{"formula": "L21 Co2FeSi", "case": "-3.6% uniaxial strain along [001], other dimensions held", "xc": "OFR2", "density of states within about 0.2 eV of the Fermi level [states/eV per atom]": 0.787, "mean Fermi velocity [10⁵ m/s]": 2.906, "spin polarisation near the Fermi level [%]": -57.76, "largest spin moment on one atom [μB]": 2.793, "energy relative to the unstrained cell [meV/atom]": 15.71, "uniaxial stress, positive in tension [GPa]": -12.10, "experimental value": "unstrained Co2FeSi (L2_1 full Heusler, Fm-3m): ordered moment = 2.6 μB (for Fe, 300 K, XMCD at L2)"}
{"formula": "Hf3TiCN3", "sg": "Pm-3m, no. 221", "case": "on the lattice of Hf3ZrCN3", "xc": "hybrid DFT (HSE06)", "density of states within about 0.2 eV of the Fermi level [states/eV per atom]": 0.280}
{"formula": "NiAlCu2", "sg": "I-4m2", "xc": "WC", "density of states within about 0.2 eV of the Fermi level [states/eV per atom]": 0.433, "mean Fermi velocity [10⁵ m/s]": 6.597}
{"formula": "Hf2Ru", "sg": "I4/mmm, no. 139", "xc": "DFT (r2SCAN)", "density of states within about 0.2 eV of the Fermi level [states/eV per atom]": 0.930, "mean Fermi velocity [10⁵ m/s]": 3.577, "Drude plasma energy (mean over directions) [eV]": 4.636, "Drude plasma energy (in the basal plane) [eV]": 5.159, "Drude plasma energy (along c) [eV]": 3.351, "resistivity times mean free path, ρλ (mean over directions) [10⁻¹⁶ Ω m²]": 10.13}
{"formula": "Y6InBiO2", "sg": "Fm-3m, no. 225", "case": "+0.5% uniaxial strain along [110]", "xc": "SCAN", "density of states within about 0.2 eV of the Fermi level [states/eV per atom]": 0.897}
{"formula": "InGa2NAs2", "sg": "Imm2, no. 44", "case": "+1.12% shear strain between [100] and [001]", "xc": "DFT (r2SCAN)", "density of states within about 0.2 eV of the Fermi level [states/eV per atom]": 0.045, "energy relative to the unstrained cell [meV/atom]": 0.441, "shear stress [GPa]": 0.630}
{"formula": "ZrTa2C", "sg": "Cmmm, no. 65", "case": "+2% biaxial strain in the (001) plane, other dimensions held", "xc": "r²SCAN+SOC", "density of states within about 0.2 eV of the Fermi level [states/eV per atom]": 0.610, "mean Fermi velocity [10⁵ m/s]": 3.466, "energy relative to the unstrained cell [meV/atom]": 18.52, "mean in-plane stress, positive in tension [GPa]": 8.718}
{"formula": "Ti2Ag", "sg": "I4/mmm, no. 139", "case": "+2% uniaxial strain along [100]", "xc": "hybrid DFT (HSE06)", "density of states within about 0.2 eV of the Fermi level [states/eV per atom]": 0.346, "mean Fermi velocity [10⁵ m/s]": 5.479, "energy relative to the unstrained cell [meV/atom]": 2.390, "uniaxial stress, positive in tension [GPa]": 2.352}
{"formula": "YCoSn2", "sg": "Cmcm, no. 63", "xc": "DFT (LDA)", "density of states within about 0.2 eV of the Fermi level [states/eV per atom]": 0.518}
{"formula": "Pt3Ag2Cu", "sg": "P-3m1, no. 164", "xc": "hybrid DFT (HSE06)", "density of states within about 0.2 eV of the Fermi level [states/eV per atom]": 0.311, "shear modulus (Hill average) [GPa]": 63.37, "Young's modulus (Hill average) [GPa]": 170.3, "elastic constant C11 [GPa]": 323.2, "elastic constant C12 [GPa]": 128.6, "elastic constant C13 [GPa]": 116.3}
{"formula": "YCo2Ge2", "sg": "I4/mmm, no. 139", "case": "+3% biaxial strain in the (001) plane, other dimensions held", "xc": "DFT (r2SCAN)", "density of states within about 0.2 eV of the Fermi level [states/eV per atom]": 0.719, "energy relative to the unstrained cell [meV/atom]": 26.57, "mean in-plane stress, positive in tension [GPa]": 8.362}
{"formula": "TiV4W", "sg": "F-43m, no. 216", "xc": "HSEsol", "remark": "doubtful: the cell's symmetry or starting geometry may have kept it from a lower structure", "density of states within about 0.2 eV of the Fermi level [states/eV per atom]": 1.237}